Calculated properties

Zn3SeTe2 (Cc) was studied in r2SCAN, where its E_f equals -0.65 eV/atom.
SrGeBr6 (R-3m) was studied in r2SCAN, where its elastic constant C11 equals 7.21 GPa, its elastic constant C12 equals 3.16 GPa, its elastic constant C13 equals 8.66 GPa, its elastic constant C33 equals 50.74 GPa and its elastic constant C44 equals 5.89 GPa.
HfPtS₄ (C2/m) was studied in RPA@r²SCAN, where its E_f equals -1.08 eV/atom.
Within PBEsol+DMFT, RuCo₅Cu₂ (Immm) (shear strain of +4.5% between the [001] and [100] directions) is found to have a largest screened d-shell local moment in the paramagnetic phase of 1.036 μB, a maximum instantaneous local moment of a d shell of 1.689 μB and an effective mass enhancement of 2.553.
Within optPBE-vdW, Co₂Pt₃Ni₂ (Cm) is found to have a DOS near EF (about ±0.2 eV) of 1.261 states/eV per atom, a spin polarisation of the electronic states near the Fermi level of -57.03 % and a maximum site-projected spin moment of 1.866 μB.
Within MEAM (force field), Pt2Al3 (P-3m1) (+0.75% shear strain between [0001] and [1-100]) is found to have a ΔE vs. the undeformed cell of 0.011 meV atom⁻¹ and a shear component of the stress tensor of 0.031 GPa.
magnesium gallium selenide (P4̄2m) (in the MgIn₂Se₄ lattice) was studied in HSE06, where its computed band gap equals 1.72 eV. Measurements on unstrained MgGa2Se4 (defect chalcopyrite-like, tetragonal, I-4) find a band gap of 2.96 eV (powder, 300 K, UV-Vis-NIR diffuse reflectance).
Within HSE06, ilmenite-type zinc metatitanate (uniaxially strained by -0.5% along [0001]) is found to have a computed minimum vertical band gap of 4.868 eV, a direction-averaged hole mass mh (harmonic mean) of 1.348 m₀, a ΔE vs. the undeformed cell of 0.256 meV atom⁻¹ and a uniaxial stress (tension positive) of -1.144 GPa. In experiments on unstrained ZnTiO3 (R-3), the band gap is 3.1 eV.
MgAl₂HfO₆ (P3̄m1) was studied in SevenNet-l3i5 (machine-learned potential) (remark: doubtful: it includes the strain energy of another functional's geometry), where its E_f equals -2.94 eV/atom.
C₁₄H₁₄N₄O₄ (P1̄) was studied in HSE06+D3(BJ), where its computed band gap equals 3.15 eV.
Ba₅BiAsO₂ (Cm) was studied in SevenNet-0+D3(BJ) (machine-learned potential), where its cell volume per atom equals 33.2 A^3/atom.
C₆Cl₂N₄S₂ (P2₁/c) (at a pressure of 6 GPa) was studied in HSE06+D3, where its cell volume per atom equals 12.7 A^3/atom. Experiment gives C6Cl2N4S2 (P21/c) at ambient pressure a volume of 15.53 Å³/atom (293 K, diffraction).